Compound, Symmetry, System, Method, Average volume per atom [Å³/atom], experiment
NO2, #2, 3 GPa, LDA, 9.7, "NO2 (P21/c) at ambient pressure: volume = 13.54 Å³/atom (228 K, diffraction)"
PdNi6Au3Sn2, #164, -, r²SCAN, 14.1, -
La2Ag3Al4Ge, #115, -, PET-OMat-S (machine-learned potential), 21.4, -
Nb6WPd, #139, -, PBEsol, 16.9, -
BePb3S4, #121, -, vdW-DF2, 30.9, -
InGa2TeSe2, #156, +2% biaxial strain parallel to (0001), PET-OMAD-S+D3(BJ) (machine-learned potential), 26.7, -
Chevrel-phase Mo6AgSe8, -, -, r²SCAN, 21.0, -
Ba4CuAgAu2O8, #139, 7.5 GPa, r²SCAN, 16.2, -